Calculated properties

According to HSE06, a 2D slab of RhTeBr has an ionization energy of 6.3 eV. According to r2SCAN, Rb$_4$IrO$_4$ in #87 (remark: not the ground state; doubtful) has an electron effective mass of 3.87 m_e. According to PBEsol, a neutral Zr monovacancy in Mg$_3$Hf$_3$Zr in #176 (28-atom cell) has a DOS within ~0.4 eV of E$_F$ of 0.890 states/eV per atom. At the HSE06 level, Hf6TiN7 in I4/mmm shows a DOS within ~0.4 eV of E$_F$ of 0.281 states/eV per atom. According to TASK, scheelite-type ZrGeO$_4$(101) surface (13.3 Å film) has a theoretical smallest direct gap of 4.834 eV. At the r²SCAN+D3(BJ) level, Pt$_2$Se$_3$S in #164 shows a DOS within ~0.4 eV of E$_F$ of 0.147 states/eV per atom and an E$_{mix}$ (ref. PtSe$_2$ and PtS$_2$, both P$\bar{3}$m1) of 4.391 meV per atom. At the HSEsol level, the (010) surface of Sb4Se3Te3 in Immm (9.1 Å film) shows a DOS within ~0.2 eV of E$_F$ of 0.441 states/eV per atom. Experiment gives Na3Sn2F6Cl (R-3c) an optical gap of 3.88 eV (UV-vis-NIR diffuse reflectance edge). According to PBEsol, Na$_3$Sn$_2$F$_6$Cl in #167 has a theoretical largest gap near E$_F$ of 3.132 eV and a theoretical occupied-unoccupied gap of 3.132 eV. According to vdW-DF3-opt1, Ti$_6$Ir$_5$ in #65 (remark: doubtful: it includes the strain energy of another functional's geometry) has a formation energy per atom of -0.8 eV per atom. According to PBEsol, AgCu$_5$(100) surface in #65 (10.9 Å film) has a vacuum work function of 4.6 eV. At the r2SCAN level, CoIn$_2$Cu$_2$ in #69 shows a net magnetic moment μ of 0.4 μ_B/atom. At the PBEsol level, an Ag-on-Mg substitution in Mg$_3$Y$_3$PtPd$_2$ in #157 (1 in 9) shows a DOS within ~0.4 eV of E$_F$ of 0.701 states/eV per atom. At the HSE06 level, a neutral Cl monovacancy (2-fold site) in KMnCl$_3$ in #140 (30-atom cell, from the pure elements) (remark: doubtful: it includes the strain energy of another functional's geometry) shows a ΔE$_f$ of 4.9 eV. At the HSE12s level, neutral Pu on the Sr site in SrPuO$_4$ in #166 (24-atom cell) shows a net spin magnetization integrated over the cell of 14 Bohr magnetons and a largest on-site spin moment of 3.047 Bohr magnetons. At the r2SCAN level, W$_2$Co(101) surface in #140 (3.7 Å film) shows a theoretical VBM–CBM gap of 0.0 eV. According to PBEsol, a Sc-on-Hf substitution in Hf$_2$MnCo$_3$ in #194 (1 in 12) (remark: not the ground state) has a unit-cell edge length a of 4.836 Å, a lattice parameter c of 7.743 Å, an average bond length at the dopant site (16 nearest neighbors) of 2.848 Å and a change in average atomic volume of -0.066 %. At the vdW-DF2 level, an Al-on-Cd substitution in CdHg$_2$SeTe$_2$ in #119 (1 in 5) shows a theoretical occupied-unoccupied gap of 0.000 eV. According to HSE06, Pb$_6$Se$_5$Te(010) surface in #12 (19.6 Å film) has an ionization energy of 4.7 eV. At the PBEsol level, Au$_3$Sn$_2$Sb in #15 shows a DOS within ~0.4 eV of E$_F$ of 0.381 states/eV per atom, a VRH shear modulus G of 17.75 GPa, a VRH-averaged elastic modulus E of 49.43 GPa, a VRH Poisson's ratio of 0.393, a v$_L$ (polycrystal) of 3.073 km s⁻¹ and a polycrystalline shear wave velocity of 1.292 km s⁻¹. At the SevenNet-0 (machine-learned potential) level, LaYCd6 in P4/mmm shows a VRH shear modulus G of 10.01 GPa, a VRH-averaged elastic modulus E of 28.21 GPa, a second-order elastic constant C$_{11}$ of 70.19 GPa, a second-order elastic constant C$_{12}$ of 37.32 GPa, a second-order elastic constant C$_{13}$ of 48.77 GPa and a second-order elastic constant C$_{33}$ of 57.78 GPa. According to r2SCAN, a (110) slab of MnFe$_2$PdNi$_2$ (about 7 Å thick, with Re for the outermost Mn) (remark: doubtful) has a net magnetic moment μ of 1.4 μ_B/atom. At the HSE06 level, the (110) surface of Pb6S5 in C2/m (17.6 Å film) shows a DOS within ~0.2 eV of E$_F$ of 0.237 states/eV per atom. According to PBEsol, a neutral Au monovacancy (site 3 of 3) in Ba$_2$MgAu$_4$Zn$_3$ in #115 (30-atom cell, from the pure elements) has a ΔE$_f$ of 1.6 eV. At the r²SCAN+rVV10 level, Ti$_3$Rh$_2$NiGaAl$_2$ in #38 shows a DOS within ~0.4 eV of E$_F$ of 0.467 states/eV per atom. According to LDA, a (11-20) film of ScCu4P2 (about 8 Å thick (on the ordered crystal's own axes)) has a DOS within ~0.2 eV of E$_F$ of 0.247 states/eV per atom. According to HSE06, Ta$_2$Nb$_2$Mn(110) surface in #139 (8.9 Å film) has a theoretical VBM–CBM gap of 0.0 eV. According to PBEsol+SOC, the (100) surface of UMn4P2 in P42/mnm (3.5 Å film) (remark: doubtful) has a vacuum work function of 4.6 eV. According to rev-vdW-DF2, CaHgBr$_2$ in #166 has an electron effective mass of 0.31 m_e. According to r2SCAN, Zr$_4$TiZn$_5$(101) surface in #123 (12.7 Å film) has a nearest-neighbor distance averaged over all atoms of 2.795 Å, a geometric slab thickness excluding atomic radii of 12.02 Å and a shortest interatomic distance of 2.681 Å. At the HSE06 level, Zr$_6$NO$_2$(001) surface in #58 (19.4 Å film) shows a DOS within ~0.2 eV of E$_F$ of 0.399 states/eV per atom. At the DD-RSH-CAM level, a neutral Ba monovacancy in Ba$_2$AgO$_6$I in #148 (40-atom cell) (remark: doubtful: the moment doesn't fit the electron count, so bands are partly filled on this k-mesh) shows a theoretical largest gap near E$_F$ of 1.955 eV, a theoretical occupied-unoccupied gap of 0.000 eV, a net spin magnetization integrated over the cell of 0.750 Bohr magnetons and a largest on-site spin moment of 0.174 Bohr magnetons. According to MACE-MPA-0 (machine-learned potential), TaMoAs$_2$(10$\bar{1}$0) surface in #164 (11.5 Å film) has a surface energy γ of 1.3 J/m².